First-principles data

Within GLLB-SC, ordered Ge₀.₅Si₀.₅O₂ in Fmmm, orthorhombic is found to have a calculated Eg^dir of 7.306 eV.

Zn₃Na₂Te₄ in P4̄3m, cubic was studied in LDA, where its calculated Eg^dir equals 0.962 eV.

Within HSE06@PBE, AlGa₂Sb₃ in P3m1, trigonal is found to have a calculated Eg^dir of 0.893 eV.

Within HSE06@PBE, zinc-blende GaP in F4̄3m, cubic (at 4 GPa) is found to have a calculated Eg^dir of 2.884 eV. Experiment gives GaP (F-43m) at ambient pressure a smallest direct gap of 2.78 eV (E0 end point of the alloy series).

CdZnBe₂O₄ in Pm, monoclinic was studied in HSE06@PBE, where its calculated Eg^dir equals 3.067 eV.

Within HSE06@PBE, ordered Sn₀.₂₅Ge₀.₇₅O₂ in Immm, orthorhombic (+1.6% uniaxial strain along [010]) is found to have a calculated Eg^dir of 2.908 eV.

Within GW (G0W0@LDA), CsCl-type KI is found to have a calculated Eg^dir of 5.647 eV. Experimentally, KI (rocksalt, Fm-3m) has a band gap of 6.2 eV.

Within HSE06@PBE, Mg₂AsI in R3m, rhombohedral (+3% uniaxial strain along [11-20]) is found to have a calculated Eg^dir of 1.363 eV.

ordered W₀.₅Mo₀.₅S₂ in P3̄m1, trigonal (-1% biaxial strain in the (0001) plane) was studied in PBEsol, where its calculated Eg^dir equals 1.654 eV. In experiments on unstrained W0.5Mo0.5S2 (alloy, P63/mmc), the smallest direct gap is 1.86 eV (300 K, A exciton transition energy, exciton binding not added).

Within PBEsol, InGaO3 in I4/mcm (at 2.5 GPa) is found to have a calculated Eg^dir of 0.512 eV. Measurements on InGaO3 (β-Ga2O3 type, C2/m) at ambient pressure find a band gap of 3.3 eV (approximate).

Within PBEsol, Y₃Si₆N₁₁ in P4bm, tetragonal (+0.5% biaxial strain in the (001) plane) is found to have a calculated Eg^dir of 3.051 eV.

Cs2Sn2Cl3Br3 in P-4m2 was studied in PBE, where its calculated Eg^dir equals 0.799 eV. In experiments on CsSnCl1.5Br1.5 (alloy, Pm-3m), the band gap is 2.26 eV (diffuse reflectance).

Within RPBE, TlCl in Pm3̄m, cubic is found to have a calculated Eg^dir of 2.037 eV. Measurements on it find a smallest direct gap of 3.41 eV (CsCl structure, 4.2 K, X6+ to X6-).

CaZnO2 in P3m1 was studied in GW (G0W0@PBE), where its calculated Eg^dir equals 2.873 eV.

AlSc₄YN₆ in Cm, monoclinic was studied in PBEsol (remark: doubtful: the gap is so narrow that the bands may be crossed or inverted), where its calculated Eg^dir equals 0.140 eV.

Within GW (G0W0@PBEsol), ZrTiO4 in P-4m2 is found to have a calculated Eg^dir of 4.085 eV. Experiment gives ZrTiO4 (alloy, Pbcn) a band gap of 3.65 eV (diffuse reflectance at room temperature).